## Na5InGe2 (space group P21/m), +0.8% uniaxial strain along [100]
GGA-PBEsol results
energy relative to the unstrained structure: 0.092 meV per atom
uniaxial stress σ (positive in tension): 0.183 GPa

## 4H-silicon carbide (space group #186), -1.6% biaxial strain in the (0001) plane
r²SCAN results
volume per atom: 10.0 Å³ per atom
lab value: unstrained SiC (R3m): volume 10.33 Å³/atom (diffraction)